DFT results

Formula & Symmetry & Functional & Volume [A^3/atom] & measured \\
\hline
double perovskite Ba$_{2}$ZnWO$_{6}$ & - & BEEF-vdW & 14 & volume = 13.37 Å³/atom (diffraction) \\
ordered Y$_{2}$Se$_{2.5}$S$_{0.5}$ & P-1 & SCAN+rVV10 & 28 & - \\